Computed values

* InGaNAs (space group P3m1), (11-20) facet, 3.7 Å film: DFT (PBE) calculated Eg 1.29 eV
* inverse perovskite Sr3SnO: DFT (PBEsol) a-axis length 5.092 angstrom; vs experiment: a = 5.139 Å (cubic antiperovskite, single crystal, literature diffraction value)
* ordered Zr0.25Ti0.75O2 (space group Pm): DFT-LDA volume per atom 17.1 Å³ per atom
* Hf2Ti5N7 (space group C2/m), point defect C_N (site 4 of 4), 7.14% C: r2SCAN meta-GGA mean density of states in a window of roughly ±0.4 eV centred on EF 0.373 states/eV per atom
* Ca2GeSn3O6 (space group Cm): DFT (PBEsol) average distance between Ca and its 4 nearest neighbours 2.257 angstrom, average distance between Ge and its 4 nearest neighbours 2.037 angstrom
* PdNi3 (space group P4/mmm), point defect Ag_Pd, 25% Ag: r2SCAN meta-GGA (remark: doubtful: the average over energy may be far from the value at the Fermi level itself, and can even change the other way) spin polarisation of the electronic states near the Fermi level -73.49 %
* Y4Sb2S3 (space group P-6m2): PET-OMat-S (machine-learned potential) volume per atom 27.8 Å³ per atom
* ordered GaP0.8As0.2 (space group Cm): DFT (PBE) calculated maximum gap around the Fermi energy 1.536 eV, calculated E_gap (HOMO-LUMO) 1.536 eV; vs experiment: GaP0.8As0.2 (alloy, F-43m): band gap 2.2 eV (300 K)
* CoFe (space group Cmmm), (010) facet, 8.0 Å film: PET-OMat-S (machine-learned potential) surface formation energy 2.30 J/m2
* Nb2ZrTiO8 (space group Pm): MACE-MPA-0 (machine-learned potential) ΔEf -2.91 eV atom⁻¹
* ordered Hf0.5Ti0.5O2 (space group P2_1): DFT (PBEsol) ΔEf -3.35 eV atom⁻¹; vs experiment: HfTiO4 (orthorhombic alpha-PbO2 type, disordered, Pbcn): formation enthalpy -2034 kJ/mol, or -3.513 eV/atom (powder, 298 K, oxide-melt solution calorimetry with tabulated oxide enthalpies)
* ordered MoSi0.5Ge0.5 (space group P2_1), (100) facet, 4.9 Å film: DFT (PBEsol) mean density of states in a window of roughly ±0.2 eV centred on EF 0.680 states/eV per atom
* HfZrSiGeO8 (space group P2): DFT (PBE) (remark: doubtful) hole effective mass mh* harmonically averaged over directions 6.324 m0
* 3R-MoS2, ultrathin sheet, 3 layers: r²SCAN+D3(BJ) hole effective mass mh* harmonically averaged over directions 0.816 m0
* Cd5SSe2Te2 (space group R3m), (11-20) facet, 8.9 Å film: DFT (PBE) average distance from each atom to its closest neighbor 2.640 angstrom, slab thickness between the outermost nuclei 7.630 angstrom, shortest interatomic distance d_min 2.503 angstrom
* Ti2CuAl3 (space group Cm), (010) facet, 5.8 Å film: DFT (PBE) work function Φ 4.02 eV